{"compound": "GaAlO3", "space_group": "R32", "system": "neutral O vacancy (site 2 of 2), 40-atom cell", "experiment": "GaAlO3 (alloy, R-3c): band gap = 6.45 eV (film, XPS energy-loss onset)", "method": "r2SCAN+D3(BJ)", "calculated largest gap near EF [eV]": 3.197, "calculated HOMO-LUMO gap [eV]": 3.197}
{"compound": "kesterite-type SnZnCu2S4", "system": "Hg dopant on a Zn site (Hg_Zn), 1 of 4 replaced", "method": "DFT-PBE", "calculated largest gap near EF [eV]": 0.299, "calculated HOMO-LUMO gap [eV]": 0.070}
{"compound": "PbSiC2", "space_group": "P3m1", "system": "Ga dopant on a Si site (Ga_Si) (site 2 of 3), 1 of 9 replaced", "method": "DFT-PBEsol", "substitutional energy [eV]": 0.96}
{"compound": "Al3Pd2NiY3", "space_group": "P-6", "method": "MACE-MPA-0 (machine-learned potential)", "G_Hill [GPa]": 33.44, "Hill Young's modulus EH [GPa]": 88.26, "highest phonon frequency at q = 0 for the cell used in the calculation [cm^-1]": 260.6, "E_mix (ref. YNiAl and YPdAl, both P-62m) [meV atom⁻¹]": 14.65, "Poisson's ratio (Hill)": 0.320, "polycrystalline longitudinal elastic wave velocity vl [km/s]": 4.676}
{"compound": "TiN", "system": "(0 0 1) facet, t_film = 8.5 Å", "method": "DFT-PBE", "mean nearest-neighbour (NN) spacing [angstrom]": 2.051, "separation of the film's two opposite outermost atomic planes [angstrom]": 6.472, "shortest interatomic contact [angstrom]": 1.979}
{"compound": "TlBiTe2", "space_group": "R-3m", "system": "(11-20) surface, 6.7 Å film", "method": "DFT-PBEsol", "mean nearest-neighbour (NN) spacing [angstrom]": 3.127, "separation of the film's two opposite outermost atomic planes [angstrom]": 4.576, "shortest interatomic contact [angstrom]": 3.032}
{"compound": "HfSn2GeO8", "space_group": "Pm", "method": "DFT-PBE", "calculated largest gap near EF [eV]": 1.243, "calculated HOMO-LUMO gap [eV]": 1.243}
{"compound": "SrO", "system": "slab cut parallel to the (001) plane, ca. 13 Å thick", "method": "HSE03", "electron affinity (EA) [eV]": 1.13}
{"compound": "GaLiO2", "space_group": "I41/amd", "system": "(0 0 1) facet, t_film = 6.4 Å", "experiment": "bulk GaLiO2 (Pna21): band gap = 5.6 eV (powder, optical band gap)", "method": "hybrid DFT (HSE06)", "calculated bandgap energy [eV]": 2.99}
{"compound": "MoTaN", "space_group": "P4/nmm", "system": "(1 0 0) facet, t_film = 7.7 Å", "method": "DFT-PBE", "work function Φ [eV]": 3.96}
{"compound": "AlIn2P3", "space_group": "Imm2", "system": "(0 1 0) facet, t_film = 12.2 Å", "method": "RPBE", "electron affinity (EA) [eV]": 3.84}
{"compound": "In2BrCl", "system": "atomically thin sheet", "method": "rSCAN", "remark": "doubtful", "ionization potential [eV]": 5.07}
{"compound": "Ge5C7", "space_group": "Cm", "method": "DFT-PBEsol", "atomic volume [Å³/atom]": 12.2}
{"compound": "VTi2CN2", "space_group": "P3m1", "system": "neutral Ti vacancy defect (Va_Ti) (next to 6 N), 24-site supercell, all Δμ = 0 relative to the elemental phases", "method": "DFT-PBE", "remark": "doubtful: it includes the strain energy of another functional's geometry", "energy of formation [eV]": 3.24}
{"compound": "TiHfO4", "space_group": "P21212", "system": "(0 1 0) facet, t_film = 10.1 Å", "method": "PBE+U", "electron affinity (EA) [eV]": 3.42}
{"compound": "Sb2STe2", "space_group": "R3m", "system": "atomically thin sheet, 1 monolayer", "method": "PBE+D3(BJ)", "E_f [eV atom⁻¹]": -0.08}
{"compound": "Ga2In2S3Te", "space_group": "Cm", "method": "PET-OMAD-S+D3(BJ) (machine-learned potential)", "bulk elastic modulus [GPa]": 30}
{"compound": "Zr3PtSeS7", "system": "sheet", "method": "DFT-PBE", "electron affinity (EA) [eV]": 5.48}
{"compound": "BiPdHf", "space_group": "I4mm", "system": "(1 1 0) facet, t_film = 14.3 Å", "method": "DFT-PBE", "work function Φ [eV]": 3.94}
{"compound": "Ge3Si3N8", "space_group": "Imm2", "system": "neutral N vacancy (site 4 of 4), 28-atom cell, from the pure elements", "method": "PET-OMat-S (machine-learned potential)", "energy of formation [eV]": 3.44}
{"compound": "β′-ZnAu", "system": "(1 1 0) facet, t_film = 6.7 Å", "method": "DFT-PBEsol", "N(E) within ~0.2 eV of EF [states/eV per atom]": 0.405}
{"compound": "CdZn3S2Se2", "space_group": "P3m1", "system": "(11-20) surface, 6.0 Å film", "method": "DFT-PBE", "mean nearest-neighbour (NN) spacing [angstrom]": 2.382, "separation of the film's two opposite outermost atomic planes [angstrom]": 4.758, "shortest interatomic contact [angstrom]": 2.275}
{"compound": "ilmenite NiTiO3", "space_group": "R-3", "system": "(0001) surface, 9.0 Å film", "method": "DFT-PBEsol", "ionization potential [eV]": 7.00}
{"compound": "YTh3", "space_group": "Pm-3m", "system": "neutral Th vacancy, 32-atom cell", "method": "DFT-PBEsol", "N(E) within ~0.4 eV of EF [states/eV per atom]": 1.598}